DFT results

formula & symmetry & case & functional & calculated bandgap energy [eV] & expt. \\
\hline
Bi3La3SeTe2Y3 & Cm & - & LDA & 0.00 & - \\
Ga4TiO8 & C2/m & - & HSE06 & 4.32 & - \\
Sr3CaBr8 & I4/mmm & - & SOGGA & 4.01 & - \\
Ga2Te3 & Cc & - & HSE06 & 1.46 & Ga2Te3 (defect zincblende, F-43m): band gap = 1.35 eV \\
Br2Cs2H4K3Na & Amm2 & - & DSH & 5.43 & - \\
cubic BAs & F-43m & +3% uniaxial strain along [001] & LDA & 0.86 & unstrained BAs (cubic (zinc blende), F-43m): band gap = 1.82 eV (single crystal, 300 K, UV-visible absorption) \\
BaPbHf2O6 & Imm2 & - & HSE06 & 4.85 & - \\
AsHgMgP3Sn2 & P1 & - & HSE06 & 1.12 & - \\
InN2Sc & C2/m & - & HSE06 & 2.60 & - \\
GeLiRhTi & F-43m & at the lattice parameters of LiHfRhGe & HSE06 & 1.75 & - \\
BaLa2O4 & Cmcm & - & HSEsol & 3.88 & - \\
Ga4Ge3O14Si & R-3m & - & HSE06 & 2.83 & - \\
SnSiC & P-3m1 & on the lattice of GeSiC & HSE06 & 0.00 & - \\
CsNbO3 & P4mm & - & HSE06 & 3.03 & - \\
Ga3Al3P4As2 & P3m1 & - & HSE06 & 2.16 & - \\
Fr2CuAgTiS4 & C222 & - & HSE06 & 2.54 & - \\
HgMgSe2 & Pmc21 & - & r2SCAN & 1.14 & - \\
LaLu2F3At6 & Cm & - & r²SCAN+D3(BJ) & 2.51 & - \\
orthorhombic Sb2Se3 & Pnma & -3% biaxial strain in the (010) plane & HSE06+D3 & 1.23 & unstrained Sb2Se3 (Pnma): band gap = 1.2 eV (300 K) \\
IrMgPtTi & I-4m2 & - & HSE06 & 0.00 & - \\
Mg2HgZnTe4 & Pmm2 & - & PBEsol & 0.96 & - \\
O8SiSn6 & F-43m & +1.12% [110]/[001] shear strain & HSE06 & 2.35 & - \\
Ge2LaY & Amm2 & - & LAK & 0.00 & - \\
1T-NbSe2 & P-3m1 & P = 2 GPa & LDA & 0.00 & NbSe2 (trigonal prismatic polymorph) at ambient pressure: band gap = 0 eV (a metal, no gap) \\